First-principles data

ordered BaS0.5Te0.5 (space group #166), -0.75% (0001) biaxial strain
functional: PET-OMAD-S+D3(BJ) (machine-learned potential)
strain energy: 0.702 meV atom⁻¹
average in-plane stress (tensile positive): -0.428 GPa

ThO2 (space group Fm-3m), +1.8% shear strain between [001] and [110]
functional: PET-MAD-S 1.6 (machine-learned potential)
lowest optical-branch frequency at the BZ center (negative for an imaginary mode): 262.8 1/cm

ordered Sn0.25Ge0.75S0.5Se0.5 (space group #44)
functional: HSE06@PBE
calculated energy gap: 0.6 eV

Li4TaCo3O8 (space group #166)
functional: r²SCANh
maximum local spin moment: 2.836 μ_B

Pd2CuIn (space group P-6m2)
functional: PW91
cell volume per atom: 18 A^3/atom

B4SbP3 (space group P-43m)
functional: GFN1-xTB (tight binding)
cell volume per atom: 13 A^3/atom

SrAlSnH (space group #156)
functional: GW (G0W0 from PBE)
calculated energy gap: 1.0 eV

Sr2NbTiO6 (space group #123)
functional: PBE
cell volume per atom: 13 A^3/atom

2H-CuInO2, uniaxially strained by +2% along [0001]
functional: HSE06
calculated energy gap: 1.6 eV

HfZr3O8 (space group I-42m)
functional: PBEsol
electron effective mass: 0.78 mₑ

ordered KTa0.5Nb0.5O3 (space group #123)
functional: MACE-MPA-0 (machine-learned potential)
cell volume per atom: 13 A^3/atom

NbS2 (space group I41/amd)
functional: PBE
near-Fermi-level density of states (DOS, window half-width ≈ 0.2 eV): 0.368 states/eV per atom

K2AuAs (space group #63), -1% (001) biaxial strain
functional: PBEsol
longest Au–X distance (X = first-shell neighbor): 2.490 Å
out-of-plane strain normal to (001): 0.918 %

Ga4B3P7 (space group #8), uniaxially strained by -1.5% along [001]
functional: PBE
longest Ga–X distance (X = first-shell neighbor): 2.397 Å
average lateral strain: 0.246 %

CuSn3O4 (space group #99), +1% (001) biaxial strain
functional: vdW-DF-cx
near-Fermi-level density of states (DOS, window half-width ≈ 0.2 eV): 0.234 states/eV per atom
strain energy: 1.957 meV atom⁻¹
average in-plane stress (tensile positive): 1.841 GPa

La7Mn2Al (space group #127)
functional: PBE
formation energy from the elements: 0.1 eV/atom

SnTe (space group #194)
functional: r2SCAN
cell volume per atom: 41 A^3/atom
lab value: SnTe (Fm-3m): volume 31.45 Å³/atom (diffraction)

CuInSn2O6 (space group #146)
functional: MACE-MPA-0 (machine-learned potential)
cell volume per atom: 13 A^3/atom

Y2Sc2InN5 (space group I4/mmm), -1.6% biaxial strain in the (001) plane
functional: PBEsol
out-of-plane strain normal to (001): 1.022 %

TaSbO5 (space group Amm2)
functional: PET-OMAD-S (machine-learned potential)
maximum zone-centre vibrational frequency of the computational cell: 956.2 1/cm

MoP (space group #194), +2% (0001) biaxial strain
functional: SevenNet-l3i5 (machine-learned potential)
cell volume per atom: 15 A^3/atom
lab value: unstrained MoP (P-6m2): volume 14.35 Å³/atom (diffraction)

tetragonal PbTiO3
functional: GW (G0W0 from LDA)
calculated energy gap: 3.2 eV

Pb2ZrNbO6 (space group P4/mmm)
functional: PBE
formation energy from the elements: -2.2 eV/atom

4H-Ge, -2% (0001) biaxial strain
functional: GFN1-xTB (tight binding)
strain energy: 9.020 meV atom⁻¹
average in-plane stress (tensile positive): -3.030 GPa